DFT results

Task: estimate the DFT-LDA result for AlCuNiTi (#216) (P = 12 GPa).
Answer: wavenumber of the lowest-lying optical phonon at the Brillouin zone centre (negative if imaginary) 159.8 1/cm

Q: What does GGA-PBEsol give for CoGa4Ge4Ni3 (#121) (-3.6% strain applied along the [110] axis)?
A: The computed Eg is 0.0 eV.

Q: What does HSE give for IrLa (#12)?
A: The computed Eg is 0.0 eV.

Q: What does MS-B86bl give for ReTa2W2 (#107)?
A: The near-Fermi-level density of states (DOS, window half-width ≈ 0.2 eV) is 0.335 states/eV per atom.

As measured, unstrained LaLuO3 (perovskite, Pnma) has a static permittivity of 22 (single crystal).
Q: What does GGA-PBEsol give for orthorhombic LaLuO3 (+1% strain applied along the [100] axis)?
A: The εs is 35.

Task: estimate the PBEsol0+SOC result for Li4Zr2Se3S3 (Cm).
Answer: computed Eg (direct) 2.434 eV

Q: What does HSE give for Pt3Rh (#221)?
A: The formation energy is 0.0 eV per atom.

Q: What does r²SCAN give for ordered Hg0.25Cd0.75O (#47) ([010] axis strained by +3%, remaining dimensions unchanged) (remark: without LO-TO splitting)?
A: The ω_max(Γ) is 402 1/cm.

Task: estimate the AK13 result for BMg3N3 (#123) (biaxially strained by -3% in the (001) plane, cell otherwise fixed).
Answer: computed Eg (direct) 1.630 eV

Q: What does r²SCAN give for BeCd3S4 (#215) ((001)-plane biaxial strain: +1%)?
A: The εs is 9.

Experimentally, unstrained MoTe2 (2H, P63/mmc) has a band gap of 0.88 eV (300 K, infrared measurement at ambient conditions).
Q: What does HSE give for 3R-MoTe2 (#160) ((0001)-plane biaxial strain: +1.5%)?
A: The computed Eg is 1.0 eV.

Q: What does MACE-MPA-0 (machine-learned potential) give for Cu3Ti (#225)?
A: The shear modulus (VRH average) is 35.00 GPa, the Young's modulus E in the Hill approximation is 97.06 GPa, the C11 is 148.8 GPa, the C12 is 139.7 GPa, the C44 is 95.96 GPa and the Poisson's ratio from the Hill-averaged bulk and shear moduli is 0.387.

Q: What does vdW-DF3-opt2 give for ordered In0.2Ga0.8N (#160) (remark: doubtful: it includes the strain energy of another functional's geometry)?
A: The formation energy is -0.4 eV per atom.

Task: estimate the HSE result for BeTe2Zn (#31) (+1.2% strain applied along the [001] axis).
Answer: computed Eg (direct) 2.721 eV

As measured, ISbTe (C2/m) has a formation enthalpy of -55.9 kJ/mol (at 298 K, by electromotive force measurements).
Task: estimate the DFT-LDA result for ISbTe (#156).
Answer: formation energy -0.4 eV per atom

Task: estimate the rVV10 result for NiPS (#156).
Answer: formation energy -0.2 eV per atom

Task: estimate the r²SCAN result for Ag2GePbS2Se2 (#5).
Answer: wavenumber of the lowest-lying optical phonon at the Brillouin zone centre (negative if imaginary) 32.26 1/cm, average high-frequency dielectric constant 8.351 and n∞ (orientational average) 2.890

Q: What does r²SCAN give for Ga3Y2Zn (#156)?
A: The ρab (phonon-limited, 300 K) is 75.22 μΩ-cm, the phonon contribution to the c-axis resistivity at 300 K is 129.3 μΩ-cm, the electron-phonon coupling constant λ is 1.421 and the electron mean free path λ (300 K) is 2.700 nm.

Q: What does DFT-LDA give for O4Sc5Y3 (#5)?
A: The near-Fermi-level density of states (DOS, window half-width ≈ 0.4 eV) is 0.763 states/eV per atom.

Task: estimate the GGA-PBEsol result for Na3PSe3S (R3m) (remark: doubtful).
Answer: average high-frequency dielectric constant 5.153 and n∞ (orientational average) 2.270

Task: estimate the HSE result for Cu2SrTe2 (#164).
Answer: cell parameter a 4.470 Å, lattice parameter c 7.482 Å, theoretical density 6.028 g/cm3 and ⟨dNN⟩ 2.789 Å

Task: estimate the PET-OMat-S (machine-learned potential) result for CInTaTi (#186).
Answer: formation energy -0.6 eV per atom

Task: estimate the rVV10 result for GaAl3N3Sb (P3m1).
Answer: atomic volume 15 A^3/atom

Task: estimate the HSE result for LaSi2NbO8 (I-4).
Answer: computed Eg 3.9 eV

Q: What does DFT-LDA give for ordered ZrSi0.75Ge1.25 (#8)?
A: The near-Fermi-level density of states (DOS, window half-width ≈ 0.4 eV) is 0.311 states/eV per atom.

Q: What does optPBE-vdW give for antiperovskite Ca3OSn ((110)-plane biaxial strain: +1.5%)?
A: The strain energy per atom is 3.798 meV per atom and the half-trace of the in-plane stress tensor (compression negative) is 1.886 GPa.

Q: What does GGA-PBEsol give for ordered Zr0.25Ti0.75Si (#8) (-1% strain applied along the [100] axis)?
A: The wavenumber of the lowest-lying optical phonon at the Brillouin zone centre (negative if imaginary) is 154.6 1/cm.

Task: estimate the r²SCAN result for Mg2SnGeN4 (Pmn21) (-1.5% uniaxial strain along [100], other dimensions held).
Answer: strain energy per atom 2.676 meV per atom and stress along the uniaxial loading direction (positive for tension) -4.542 GPa

In experiments on unstrained BeSe (F-43m), the band gap is 4.0 eV.
Q: What does evGW0@r2SCAN give for wurtzite BeSe (+3% shear deformation between [1-100] and [11-20])?
A: The computed Eg is 4.4 eV.

Task: estimate the PET-OMat-S (machine-learned potential) result for ordered VTa0.5Nb0.5C2 (#10) (remark: without LO-TO splitting).
Answer: ω_max(Γ) 677 1/cm

Q: What does HISS give for GaRhSr (#129) ((001)-plane biaxial strain: -0.75%)?
A: The atomic volume is 24 A^3/atom.

Task: estimate the r²SCAN result for Cd2C3 (C2/m).
Answer: average nearest-neighbor distance at the 6-coordinate Cd site 2.515 Å